When Ti2CN [R-3m] is calculated with PBEsol, the cell volume per atom is 9.6 Å³/atom.
When a neutral Li vacancy in LiH [Fm-3m] (54-atom cell) is calculated with PBEsol, the calculated widest band gap in the vicinity of the Fermi level is 2.842 eV and the calculated energy separation between the highest filled and lowest empty states is 0.000 eV.
We ran PET-MAD-S 1.6 (machine-learned potential) on MgZr2TiBi2 [Immm] and found that its formation energy per atom is -0.24 eV/atom.
We ran PBE on a (11-20)-oriented surface of In1 N1 (t_film = 7.2 Å) and found that its surface energy per unit area is 1.25 J m-2.
We ran PBEsol on cubic Co1 Si1 V1 [F-43m] (remark: doubtful: it includes the strain energy of another functional's geometry) and found that its formation energy per atom is -0.59 eV/atom.
We ran HSE06@PBE on a (010)-oriented surface of monoclinic Ge1 N4 Si2 [P2₁/m] (t_film = 5.9 Å) and found that its E_vac − E_CBM is 4.09 eV.
When Cs3RbAu4 [Im-3m] is calculated with PET-MAD-S 1.6 (machine-learned potential), the cell volume per atom is 37.5 Å³/atom.
When monoclinic Bi2 S3 Sb2 Se3 [Pm] is calculated with PBE+D3(BJ), the average distance from S to its 3 nearest neighbors is 2.784 Å.
We ran PBEsol on orthorhombic PtSi and found that its a-axis length is 5.573 Å, its cell parameter along the b axis is 3.610 Å and its lattice parameter c is 5.923 Å. In experiments on it, a = 5.577, b = 3.587, c = 5.916 Å (diffraction, on the paper's own axes).
When a neutral vacant P site (VP) in orthorhombic Ga1 In1 P1 Sb1 [P222₁] (32-atom supercell) is calculated with PBE, the mean outward displacement of first-shell atoms from the defect site is 0.132 Å and the largest atomic shift in the host crystal is 0.708 Å.
We ran PBE on a neutral Hf vacancy (next to 3 C and 3 N) in Hf3CN2 [P-3m1] (24-atom cell) and found that its mean outward displacement of first-shell atoms from the defect site is 0.095 Å and its largest atomic shift in the host crystal is 0.123 Å.
We ran LDA on tetragonal Ni2 Se1 Te1 [P4mm] and found that its density of states within about 0.2 eV of the Fermi energy is 0.840 states/eV per atom, its mean carrier speed at the Fermi energy is 3.875 10⁵ m/s, its Hill-averaged shear modulus G_H is 34.46 GPa, its Hill Young's modulus E_H is 88.37 GPa, its second-order elastic constant C11 is 121.4 GPa and its second-order elastic constant C12 is 58.40 GPa.
We ran PBE+D3 on a neutral vacant As site (VAs) in monoclinic Al4 As1 Sb3 [Cm] (32-atom supercell) (remark: doubtful: the moment doesn't fit the electron count, so bands are partly filled on this k-mesh) and found that its cell spin magnetic moment is 0.678 μ_B and its maximum local spin moment is 0.137 μ_B.
When tetragonal Ge1 N8 Si5 [I-4] is calculated with PBE, the calculated bandgap is 3.56 eV.
We ran PBE+D3(BJ) on a sheet of LaYC2I2 [Cm] (1 layer) and found that its formation energy per atom is -1.05 eV/atom.
When orthorhombic Mg1 Na1 Sb1 [Cmc2₁] is calculated with PBEsol (remark: doubtful), the relative permittivity ε_r (electronic contribution, averaged over directions) is 9.075 and the mean long-wavelength refractive index is 3.012.